DFT results

Formula, Space group, Case, Method, Workfunction [eV], lab value
LaIr2Si, Cmcm, "(100) surface, ending in LaIr2Si over LaIr2Si", r2SCAN, 3.89, -
TbCoC2(011) slab, "Amm2, #38", "outermost layer Tb, subsurface C", r2SCAN, 2.15, -
body-centered cubic Au(110) slab, -, "outermost layer Au, subsurface Au", r2SCAN, 5.11, "Au (fcc, Fm-3m): work function 5.37 eV ((110) face)"
Cr, Pm-3n, "(111) surface, ending in half a plane of Cr over Cr", r2SCAN, 4.26, Cr (Im-3m): work function 4.6 eV (average value)
Mg13Al14(211) slab, "Im-3m, #229", "outermost layer Al, subsurface Mg2Al2", r2SCAN, 3.78, -
SrAg2GeSi(101) slab, "I4mm, #107", "outermost layer a half-occupied layer of Sr, subsurface Ag and Si", r2SCAN, 2.51, -
NdAuIn(0001) slab, "P-62m, #189", "outermost layer Au2In3, subsurface Nd3Au", r2SCAN, 4.30, -
L10 FePd(100) slab, -, "outermost layer Fe, subsurface Pd", r2SCAN, 3.90, -
L21 SmCu2In(100) slab, -, "outermost layer 2 Cu, subsurface SmIn", r2SCAN, 3.94, -
BiRu2O7(011) slab, "I212121, #24", "outermost layer a half-occupied layer of O, subsurface O", r2SCAN, 6.16, -
Gd5Fe2B6(01-12) slab, "R-3m, #166", "outermost layer a half-occupied layer of Fe, subsurface Gd", r2SCAN, 2.76, -
LaRh2Ga2(001) slab, "P4/nmm, #129", "outermost layer a half-occupied layer of La, subsurface Ga", r2SCAN, 2.91, -
NbCrP(100) slab, "Pnma, #62", "outermost layer P, subsurface Cr", r2SCAN, 4.56, -
CaPd2Ge2(101) slab, "I4/mmm, #139", "outermost layer a half-occupied layer of Ca, subsurface Pd", r2SCAN, 3.36, -
Zr2NiPdCu2In2(001) slab, "P-4m2, #115", "outermost layer PdCu, subsurface ZrIn", r2SCAN, 4.43, -
BaNiSn3(101) slab, "I4mm, #107", "outermost layer a half-occupied layer of Ba, subsurface Sn and Ni", r2SCAN, 2.67, -
La2NiGa10(001) slab, "I4/mmm, #139", "outermost layer a half-occupied layer of La, subsurface Ga", r2SCAN, 3.14, -
Ti2Mo2Ru(001) slab, "I4/mmm, #139", "outermost layer a half-occupied layer of Ru, subsurface Ti", r2SCAN, 3.81, -
WMnB(001) slab, "Pnma, #62", "outermost layer Mn, subsurface B", r2SCAN, 4.09, -
SmIr3B2, P6/mmm, "(10-10) surface, ending in B over 2 Ir", r2SCAN, 5.32, -
VGe2(0001) slab, "P6222, #180", "outermost layer VGe2, subsurface VGe2", r2SCAN, 4.31, -
ZrPtAl(11-21) slab, "P-62m, #189", "outermost layer PtAl, subsurface Zr", r2SCAN, 4.33, -
Ti3VN4(010) slab, "Cmmm, #65", "outermost layer TiVN2, subsurface Ti2N2", r2SCAN, 2.94, -
hcp Er(0001) slab, -, "outermost layer Er, subsurface Er", r2SCAN, 3.67, Er (P63/mmc): work function 2.97 eV (polycrystal)